PbGePAs in R3m, No. 160 by MACE-MPA-0+D3(BJ) (machine-learned potential) => frequency of the lowest Γ-point optical mode (negative values denote imaginary frequencies) 12.55 cm⁻¹
Na2AgNiF6 in P2_1/c, No. 14 by PBE+U => largest local spin magnetic moment μ_spin 1.790 μ_B
SrAl2SnO6 in I-42m, No. 121 by DFT-r2SCAN => volumetric mass density 5.730 g/cm³, average nearest-neighbor distance 1.981 angstrom, a-axis lattice constant 5.282 angstrom, unit-cell parameter c 7.401 angstrom, mean distance between the tin site and the 4 closest atoms 2.099 angstrom
AlB2N3 in Fmm2, No. 42 by DFT (LDA) (remark: doubtful: it includes the strain energy of another functional's geometry) => formation energy -1.20 eV atom⁻¹
EuAl2Si2 in P-3m1, No. 164, +1.5% uniaxial strain along [0001] by WC => largest local spin magnetic moment μ_spin 6.682 μ_B
β-CuCl by GFN1-xTB (tight binding) (remark: without LO-TO splitting) => top zone-centre optical mode 255 cm⁻¹; vs experiment: CuCl (F-43m): highest zone-centre phonon = 166 cm⁻¹ (4.2 K, inelastic neutron scattering)
Zn2Ag3In3 in P-6m2, No. 187 by PET-MAD-S 1.6 (machine-learned potential) => bulk modulus 61 GPa
WSn3STe7 in Pm, No. 6 by DFT (LDA) (remark: doubtful: it includes the strain energy of another functional's geometry) => formation energy -0.08 eV atom⁻¹
BaCaAl7Ga in P2, No. 3 by optB88-vdW => density of states within about 0.2 eV of the Fermi energy 0.245 states/eV per atom
TiPdGe in P-62m, No. 189, -3% uniaxial strain along [11-20], other dimensions held by AM05 => density of states within about 0.2 eV of the Fermi energy 0.484 states/eV per atom
LaLuGeI2, sheet, +2.4% biaxial strain in its plane by DFT-PBE (remark: doubtful) => electron affinity 4.17 eV
Au3AlGa2S3Se3 in Cm, No. 8 by DFT-r2SCAN => density of states within about 0.4 eV of the Fermi energy 0.204 states/eV per atom
WSiC2 in P3m1, No. 156, +1.5% shear strain between [11-20] and [1-100] by SevenNet-l3i5 (machine-learned potential) => strain energy per atom 0.573 meV atom⁻¹, τ 1.057 GPa
rock-salt SnAs in Fm-3m by MACE-MPA-0 (machine-learned potential) => formation energy -0.07 eV atom⁻¹
Cd2AlIn3O8 in R-3m, No. 166, +3.6% biaxial strain in the (0001) plane by DFT-PBE => computed min. direct gap 0.783 eV
GeBiInTe4, sheet, -0.5% biaxial strain in its plane by PBE0 (remark: doubtful) => electron affinity 4.15 eV
C15 CaPd2 in Fd-3m, No. 227, at 4.5 GPa by DFT-r2SCAN => density of states within about 0.2 eV of the Fermi energy 0.502 states/eV per atom
2H-YCuO2 in P63/mmc, at 3 GPa by DFT-PBE => CBM effective mass 0.73 mₑ
MoC in Fm-3m, No. 225, on the lattice of VC by DFT-PBE (remark: doubtful) => Fermi-surface average of vF 6.993 10⁵ m/s
AuSi2N3 in Cmc2_1, No. 36 by DFT-PBEsol => CBM effective mass 1.27 mₑ
HfZrTi2Si2Ge2 in Pm, No. 6, -3% biaxial strain in the (100) plane, other dimensions held by MACE-MPA-0 (machine-learned potential) => strain energy per atom 36.72 meV atom⁻¹, average in-plane stress (tensile positive) -12.75 GPa
gamma-TiH in P4_2/mmc, No. 131, -1.2% biaxial strain in the (001) plane by WC (remark: without LO-TO splitting) => top zone-centre optical mode 1487 cm⁻¹
AgNaO in P4/nmm, No. 129 by DFT-PBE (remark: without LO-TO splitting) => top zone-centre optical mode 368 cm⁻¹
Mo3Co3Ge2Si in P-6, No. 174 by DFT-PBEsol => a-axis lattice constant 6.020 angstrom, unit-cell parameter c 3.696 angstrom, volumetric mass density 9.134 g/cm³, average nearest-neighbor distance 2.379 angstrom
Au2Ta2P3Cl3 in Amm2, on the lattice of Ag2Ta2P3Cl3 by DFT-PBE => computed band gap Eg 0.00 eV
rock salt NaF, +1.5% biaxial strain in the (111) plane, other dimensions held by GW (G0W0@PBE) => computed min. direct gap 10.41 eV; vs experiment: unstrained NaF (Fm-3m): band gap = 11.5 eV (approximate)
WMoSe4 in P-3m1, +3% biaxial strain in the (0001) plane by PBE+D3(BJ) => computed band gap Eg 0.60 eV; vs experiment: Mo0.5W0.5Se2 (monolayer, P63/mmc): optical gap = 1.57 eV (monolayer, 300 K, photoluminescence)
Al4P2AsSb in P-42m, No. 111, -2.4% uniaxial strain along [110] by DFT-PBE => frequency of the lowest Γ-point optical mode (negative values denote imaginary frequencies) 85.44 cm⁻¹
6H-SiC by LAK (remark: doubtful: it includes the strain energy of another functional's geometry) => formation energy -0.30 eV atom⁻¹; vs experiment: formation enthalpy = -65.2 kJ/mol (6H, 298 K)
Cu2AlGaO4 in P-3m1, No. 164 by HSEsol => computed band gap Eg 2.64 eV; vs experiment: CuAl0.5Ga0.5O2 (alloy, R-3m): band gap = 2.84 eV (optical absorption)
BaCl2 in Pnma, No. 62, -1.5% biaxial strain in the (100) plane by DFT-PBEsol => frequency of the lowest Γ-point optical mode (negative values denote imaginary frequencies) 35.75 cm⁻¹, relative permittivity εr (electronic contribution, averaged over directions) 3.427, n_avg (long-wavelength limit, mean over directions) 1.851; vs experiment: unstrained BaCl2 (α, Pnma): refractive index = 1.73 (at 589 nm)
WMoB4 in R-3m, No. 166, +1.5% biaxial strain in the (10-10) plane by DFT-PBEsol => relative change in the (10-10) interplanar spacing -0.767 %